compound & symmetry & case & functional & computed band gap E_g [eV] & measured \\
\hline
B2 titanium monoaluminide & - & - & HSEsol & 0.00 & TiAl (P4/mmm): band gap 0 eV (metallic, no gap) \\
LiRhSe2 & P-3m1 & - & r2SCAN & 0.77 & - \\
NiIn2 & Fm-3m & keeping the PdIn2 lattice & r2SCAN & 0.00 & - \\
Ti3NiN & Cmcm & - & PBEsol & 0.00 & - \\
tetrachloroplumbane & I-42m & - & sX-LDA & 2.67 & - \\
RuSn & Pm-3m & keeping the RuAl lattice & PBEsol+DMFT & 0.00 & - \\
ScSbS2F2 & Pmn2_1 & - & HSE06+D3(BJ) & 3.26 & - \\
ordered BaAs0.25P2.75 & P1 & - & HSE06 & 2.04 & - \\
Ga4NP2As & I-42m & - & HSE06 & 1.52 & - \\
Li2MgHgF6 & R3 & uniaxially strained by +3% along [0001], zero transverse strain & M06-2X & 8.55 & - \\
Hf2Sn2Te5S3 & P1 & - & rev-vdW-DF2 & 0.00 & - \\
LiRhS2 & R-3m & - & PBEsol & 0.80 & - \\